First-principles data

Tl6SeI4 (P4/mnc), on the r2SCAN+rVV10 structure by PBE0 => computed Eg 2.51 eV [measured: band gap 1.86 eV (single crystal, indirect)]
wurtzite-derived ZnSiN2 by DFT (r2SCAN) => lattice constant a 5.229 Å, lattice constant b 6.251 Å, unit-cell edge length c 5.019 Å [measured: a = 5.246, b = 6.28, c = 5.022 Å (powder XRD, on the paper's own axes)]
half-Heusler TiPtSn by r2SCANh => lattice constant a 6.170 Å [measured: a = 6.16 Å (diffraction)]
antifluorite Li2Te (Fm-3m) by SCAN => volume per atom 23.1 Å3/atom [measured: volume 22.93 Å³/atom (diffraction)]
Ba1 S5 Sn2 (Pccn) by AM05 => lattice constant a 6.671 Å, lattice constant b 10.697 Å, unit-cell edge length c 11.460 Å [measured: a = 6.674, b = 10.607, c = 11.394 Å (293 K, diffraction, on the paper's own axes)]
zircon TbVO4 by LAK => C33 315 GPa, C44 47.7 GPa, C66 19.4 GPa [measured: C66 13.1 GPa]
Cu1 La1 O1 S1 (P4/nmm) by RPBE => volume per atom 17.7 Å3/atom [measured: volume 17.00 Å³/atom (diffraction)]
DyFeO3 orthoferrite, on the r2SCAN+D3 structure by hybrid DFT (HSE06) (remark: on the structure from r²SCAN+D3) => electronic dielectric constant 4.99
NaCl-type LiH by optB88-vdW => Γ-point TO mode frequency 569 cm^-1 [measured: zone-centre TO phonon 590 cm⁻¹ (not a low-temperature value)]
cubic CaTiO3 (Pm-3m) by r2SCAN+D4 => formation enthalpy -3.43 eV atom⁻¹ [measured: CaTiO3 (orthorhombic perovskite, Pnma): formation enthalpy -1660.6 kJ/mol (298 K)]
tolbachite (CuCl2) (C2/m) by vdW-DF3-opt2 (remark: in its own antiferromagnetic order) => total magnetic moment per atom 0.00 Bohr magnetons per atom
paraelectric RbH2PO4 (I-42d) by BLYP => lattice constant a 7.796 Å, unit-cell edge length c 7.486 Å [measured: a = 7.586, c = 7.254 Å (paraelectric tetragonal, 150 K, 5 K above Curie temperature, neutron diffraction)]
scheelite SrWO4 (I41/a) by DFT-PBE (remark: the highest of several in any direction) => zone-center LO phonon frequency 872 cm^-1
CsCl-type TlCl by r2SCAN0 => modulus of elasticity in shear (isotropic) 11.2 GPa, Young's modulus (isotropic average) 29.6 GPa, polycrystalline Poisson's ratio ν 0.322, C11 47.5 GPa, C12 17.8 GPa, C13 17.8 GPa [measured: shear modulus 9.3 GPa, Young's modulus 25 GPa, Poisson's ratio 0.33, C11 40.3 GPa (cubic, single crystal, 298 K), C12 15.3 GPa (single crystal)]
RbTi2(PO4)3 (R-3c) by r2SCAN, Reuss's bound at 300 K => bulk modulus B 123 GPa [measured: bulk modulus 104 GPa (R-3c, single crystal, high-pressure single-crystal XRD)]
B1 N1 (F-43m) by r2SCAN0 => volume per atom 5.8 Å3/atom [measured: volume 5.91 Å³/atom (diffraction)]
delta-AlO(OH) (Pmn2_1) by SCAN => lattice constant a 2.827 Å, lattice constant b 4.212 Å, unit-cell edge length c 4.702 Å [measured: a = 2.832, b = 4.224, c = 4.713 Å (diffraction, on the paper's own axes)]
NaCl-type SmTe, 4f electrons in the valence by revPBE => modulus of elasticity in shear (isotropic) 22.3 GPa, Young's modulus (isotropic average) 54.1 GPa, polycrystalline Poisson's ratio ν 0.212, C11 84.3 GPa, C12 4.7 GPa, C13 4.7 GPa
K2 O2 (Cmce) by vdW-DF2 => lattice constant a 6.864 Å, lattice constant b 7.103 Å, unit-cell edge length c 6.556 Å [measured: a = 6.736, b = 7.001, c = 6.479 Å (diffraction, on the paper's own axes)]
cubic GaMo4S8 by vdW-DF3-opt2 => lattice constant a 9.735 Å [measured: a = 9.74 Å (diffraction)]
CdI2-type PdTe2 by HSEsol => formation enthalpy -0.42 eV atom⁻¹ [measured: formation enthalpy -75.75 kJ/mol (298.15 K, solution calorimetry)]
2H-SnS2 (P-3m1) by rev-vdW-DF2 => formation enthalpy -0.44 eV atom⁻¹ [measured: formation enthalpy -153.6 kJ/mol (298 K)]
anosovite-type Ta3N5 by r2SCAN+D4 (remark: without LO-TO splitting) => highest optical phonon frequency at Γ 904 cm^-1 [measured: Ta3N5 (orthorhombic Ta3N5, Cmcm): highest zone-centre phonon 910 cm⁻¹ (film, 300 K, Raman spectroscopy)]
Br9 Cs3 Sb2 (P-3m1) by r2SCAN+rVV10 => E_coh 2.87 eV atom⁻¹